DFT results

Crystal & Symmetry & Case & Theory & Remark & Result & experiment \\
\hline
tetragonal MnTlAl$_{2}$ & I4/mmm, tetragonal & - & HSE06 & not the ground state & net magnetic moment 1.00 μB/atom & - \\
monoclinic Ga$_{3}$SnCN$_{3}$ & Pm, monoclinic & - & AM05 & doubtful & long-wavelength refractive index (mean over directions) 2.680 & - \\
AgScS2 & P-4m2 & - & BEEF-vdW & - & hole mass (harmonic mean over directions) 1.150 m_e; shear modulus (Hill average) 9.95 GPa; Young's modulus (Hill average) 28.01 GPa; elastic constant C11 75.36 GPa; elastic constant C12 38.68 GPa & - \\
rhombohedral BaSnO$_{3}$ & R$\bar{3}$, rhombohedral & - & r2SCAN & - & theoretical smallest direct gap 3.837 eV & BaSnO3 (cubic perovskite, Pm-3m): smallest direct gap = 3.57 eV (single crystal, 300 K, STEM-EELS) \\
tetragonal MnW$_{5}$Si$_{2}$ & P$\bar{4}$m2, tetragonal & - & MACE-MPA-0 (machine-learned potential) & - & bulk modulus 262 GPa & - \\
trigonal TaWSe$_{3}$Te & P3m1, trigonal & - & r2SCAN+D3(BJ) & - & volume 22.5 Å³/atom & - \\
monoclinic Pb$_{4}$SSe$_{2}$Te & P2/m, monoclinic & ε$_{biax}$ = +1.6% in the (001) plane & optB88-vdW & - & volume 31.6 Å³/atom & - \\
trigonal NaLi$_{2}$AcP$_{2}$ & P$\bar{3}$m1, trigonal & - & r2SCAN & - & hole mass (harmonic mean over directions) 0.471 m_e & - \\